Cu5Ag (space group P4/mmm), (103) surface / r²SCAN / surface energy 1.37 J/m²
Ti3Y5N8 (space group R-3m) / r²SCAN / resistivity at 300 K of a square wire 8 nm wide in r2SCAN, with any correction for spin-orbit coupling 57.0 μΩ cm / Drude lifetime of the electrons at 300 K in r2SCAN, with any correction for spin-orbit coupling 5.2 fs / phonon-limited resistivity at 77 K by Ziman's formula in r2SCAN, with any correction for spin-orbit coupling 5.61 μΩ cm / plasma energy in r2SCAN, with any correction for spin-orbit coupling 4.77 eV / rise of the phonon-limited resistivity with temperature at 300 K in r2SCAN, with any correction for spin-orbit coupling 0.401 % per K / ratio of the highest to the lowest resistivity by direction in r2SCAN, with any correction for spin-orbit coupling 1.15
Mg2SeS (space group Pna21), (320) surface / r²SCAN / surface energy 0.57 J/m²
Y3Ge6N11 (space group P4bm) / r²SCAN / magnetic moment 0.00 μB per atom
CuIr2Sr2Si3 (space group Amm2), spin-orbit: if heavy / Eliashberg theory (on r2SCAN's linear response, with PBEsol's spin-orbit correction) / coherence length without defects in r2SCAN, with any correction for spin-orbit coupling 2192 nm / product of λ and the phonons' mean square energy in r2SCAN, with any correction for spin-orbit coupling 187 meV²
L10 GaTi (211) (space group P4/mmm) / r²SCAN / work function 4.07 eV
Mg3SeS2 (space group P-3m1), temperature: 300 / r²SCAN / lattice thermal conductivity along c at 300 K by the Boltzmann equation in r2SCAN 5.00 W/(m K)
Mg3Se2S (space group Cc) / DD-RSH-CAM with spin-orbit coupling / computed band gap 4.66 eV
Li5CuP2O8 (space group Pm) / HSE / computed least direct gap 4.51 eV / density 3.01 g/cm³ / energy above competing phases 19 meV/atom
IrNiSr3O6 (space group R-3c) / r²SCAN (remark: the magnetic order is undecided) / largest atomic moment 1.62 μB / magnetisation 0.00 T; vs measured: ordered moment = 1.5 μB (rhombohedral chain structure (K4CdCl6-type), for Ni, 2 K, neutron powder diffraction)
Pt7MgGe2 (space group I4/mmm) / r²SCAN / bulk modulus 201 GPa
delafossite AgAlO2 (space group R-3m) / r²SCAN / lattice thermal conductivity in its best direction at 300 K by the Boltzmann equation in r2SCAN 46.29 W/(m K)
AlCdSbTe (space group Pmn2_1) / r²SCAN / magnetic moment 0.00 μB per atom
BaGeWO6 (space group P312) / r²SCAN / highest vibration at Γ, without the longitudinal shift 808 cm⁻¹ / scattering efficiency of the strongest Raman line between 120 and 400 cm⁻¹ 66.3 10⁻⁹ per cm and steradian / share of the strongest Raman line between 120 and 400 cm⁻¹ in the spectrum's area 10 % / scattering efficiency of all the Raman lines between 120 and 400 cm⁻¹, longitudinal ones aside 214.4 10⁻⁹ per cm and steradian
NbCaO4 (space group P-1) / r²SCAN / electronic permittivity by r2SCAN 3.73
HfZr2C2 (space group Fddd) / r2SCAN, for the best-conducting or the mean polarisation (remark: above a zero of ε1 at 0.75 eV that is too damped to count) / energy of the lowest plasmon for the best-conducting or the mean polarisation 19.33 eV
V2MnO5 (space group Cmcm) / r²SCAN / largest atomic moment 3.98 μB / magnetisation 0.00 T / lead of parallel spins over the best other order -15 meV per magnetic atom
Li2CoO2 (space group P-3m1) / r2SCAN+U / computed band gap 3.22 eV
Au2S (space group Pn-3m) / r²SCAN / magnetic moment 0.00 μB per atom
Pb4AuPt2 (0001) (space group R-3m) / r²SCAN / surface energy 0.60 J/m²
In2MoO6 (space group P321) / r²SCAN / electronic permittivity by r2SCAN 5.59
chalcopyrite CuAlS2 (space group I-42d) / perturbation theory (r2SCAN) / electronic permittivity, as AMSET was given it 6.0
GaGe2Sb (space group I-42d) / Boltzmann equation in r2SCAN+rVV10 (remark: without scattering by electrons) / ratio of the best direction's lattice thermal conductivity to the worst's at 300 K by the Boltzmann equation in r2SCAN 1.05 / lattice thermal conductivity in its worst direction at 300 K by the Boltzmann equation in r2SCAN 20.43 W/(m K) / mean lattice thermal conductivity in r2SCAN with dispersion forces at 300 K 21.2 W/(m K)
Ba3O2Cl (20-1) (space group C2/m) / r²SCAN / surface energy 0.18 J/m²